Crystal & Symmetry & Case & Method & Remark & Result & lab value \\
\hline
Nb2WMoS8 & Cm, #8 & ultrathin sheet, 1 layer & vdW-DF2 & doubtful: it includes the strain energy of another functional's geometry & formation energy -0.93 eV/atom & - \\
Ga2PAs & Cm, #8 & neutral P vacancy (V_P), under -0.75% of biaxial strain in the (11-20) plane ({110} on the underlying cubic axes), 36-atom cell & PW91 & doubtful & net spin moment of the cell 0.444 μB; largest spin moment on one atom 0.034 μB & - \\
InSb-I & - & neutral In vacancy (V_In), 32-atom cell, In-rich & SevenNet-l3i5+D3(BJ) (machine-learned potential) & - & formation energy 0.91 eV & - \\
RuNiSi4 & - & (101) thin film, about 13 Å thick ({111} on the underlying cubic axes) & r2SCAN meta-GGA & - & work function 5.14 eV & - \\
WSeTe & P6_3mc, #186 & ultrathin sheet, 1 layer & r2SCAN+D3(BJ) & - & mean distance to the nearest neighbour 2.603 Å; height between the outermost atoms 3.470 Å; lattice constant a 3.419 Å & - \\
rhombohedral MoS2 & - & ultrathin sheet, 1 layer & r2SCAN meta-GGA & doubtful: it includes the strain energy of another functional's geometry & formation energy -0.99 eV/atom & - \\
MgHgSe2 & P3m1, #156 & Se-site Sb (Sb_Se) (next to 1 Hg and 3 Mg), 5.56% Sb & AM05 & doubtful: the moment doesn't fit the electron count, so bands are partly filled on this k-mesh & net spin moment of the cell 0.756 μB; largest spin moment on one atom 0.333 μB & - \\
sphalerite (ZnS) & - & - & B3LYP & - & calculated band gap 3.85 eV & band gap 3.6 eV (sphalerite, at Γ) \\
BiSbTe3 & P2_1/m, #11 & - & HSE06@PBE & - & calculated band gap 0.61 eV & - \\
MgZnSSe(11-20) surface & P3m1, #156 & 16.1 Å film & HSE06@PBE & - & ionization energy 6.66 eV & - \\
orthorhombic MgGeN2(1 0 0) surface & Pna2_1, #33 & 5.5 Å film & DFT (PBEsol) & - & calculated band gap 1.55 eV & MgGeN2 (Pna21): band gap 4.28 eV (film, optical transmittance) \\
BiSbSTe2 & R3m, #160 & ultrathin sheet, 2 layers & PBE+D3(BJ) & - & cleavage energy 0.53 J/m2 & - \\
GeBi2Te4 & R-3m, #166 & ultrathin sheet, 1 layer & PW91 & - & ionization energy 4.48 eV & - \\
TiTaW & Imma, #74 & neutral W on the Ta site (W_Ta), 36-atom cell & DFT (PBEsol) & - & mean outward shift of the defect site's first shell of neighbours -0.011 Å; largest shift of a host atom 0.016 Å & - \\
RuIr2Si6 & P-3m1, #164 & neutral Ru on the Si site (Ru_Si) (next to 4 Ir), 36-atom cell & DFT (PBEsol) & - & density of states within about 0.4 eV of the Fermi level 0.438 states/eV per atom & - \\
c-BN(1 1 0) surface & - & 11.5 Å film & HSE06@PBE & - & ionization energy 7.57 eV & - \\
D024 TiPd3 & P63/mmc & (0001) surface, 6.8 Å film & PET-OMat-S (machine-learned potential) & - & surface energy 1.50 J/m2 & - \\
rock-salt SnTe(0 0 1) surface & Fm-3m, #225 & 9.4 Å film & r2SCAN meta-GGA & - & calculated smallest direct gap 0.454 eV & bulk SnTe (NaCl type, Fm-3m): band gap 0.3 eV \\
Nb2AsP & Pc, #7 & - & SevenNet-0 (machine-learned potential) & - & formation energy -0.77 eV/atom & - \\
ScMnSi & P-62m, #189 & - & DFT (PBEsol) & - & lattice constant a 6.460 Å; lattice constant c 3.761 Å & a = 6.551, c = 3.861 Å (Fe2P type, X-ray diffraction) \\
ZnCl2 & P42/nmc & sheet, 3 layers & vdW-DF-cx & - & calculated smallest direct gap 4.061 eV & - \\
CoCu & P2/m, #10 & - & PET-OMat-S (machine-learned potential) & - & formation energy 0.14 eV/atom & - \\
rock-salt PbSe(0 0 1) surface & Fm-3m, #225 & 9.2 Å film & r2SCAN meta-GGA & - & surface energy 0.28 J/m2 & - \\
BaSrSi4 & P2/m, #10 & Ba-site Rb (Rb_Ba), 1 in 4 & DFT (PBEsol) & - & density of states within about 0.4 eV of the Fermi level 0.292 states/eV per atom & - \\
GaAl3B2As4P2 & Cm, #8 & - & WC & doubtful: it includes the strain energy of another functional's geometry & energy of mixing from GaAl3B2P6 and GaAl3B2As6 in the Cm structure 2.767 meV/atom & - \\
CoFe3(1 1 0) surface & P4/mmm, #123 & 4.0 Å film & DFT (PBEsol) & - & density of states within about 0.2 eV of the Fermi level 1.014 states/eV per atom; spin polarisation near the Fermi level -61.05 %; largest spin moment on one atom 2.635 μB & - \\
Hg5S4Te & I-4m2 & P substituting for Te, 1 in 5 & HSE03 & - & largest spin moment on one atom 0.172 μB & - \\
AlInPSb & Cm, #8 & - & DFT (PBE) & - & hole mass (harmonic mean over directions) 0.123 m_e; shear modulus (Hill average) 29.78 GPa; Young's modulus (Hill average) 75.46 GPa; highest zone-centre vibration of the computed cell 398.2 cm⁻¹; energy of mixing from In2PSb and Al2PSb in the Cm structure 18.87 meV/atom; Poisson's ratio (Hill average) 0.267 & - \\
beta-GaSe & - & ultrathin sheet, 1 layer & PBE+D3(BJ) & - & electron affinity 3.77 eV & GaSe (phase not stated): electron affinity 3.35 eV \\
Ti8C5 & R-3m, #166 & C-site N (N_C) (site 2 of 3), 1 in 20 & r2SCAN meta-GGA & - & density of states within about 0.4 eV of the Fermi level 0.459 states/eV per atom & - \\
RhCo & R-3m, #166 & - & DFT (PBEsol) & - & volume 12.2 Å³/atom & - \\
ferroelectric LiTaO3 & R3c, #161 & neutral interstitial H atom (H_i), 40-atom cell, from the pure elements & MS2 & doubtful: it includes the strain energy of another functional's geometry & formation energy 1.61 eV & - \\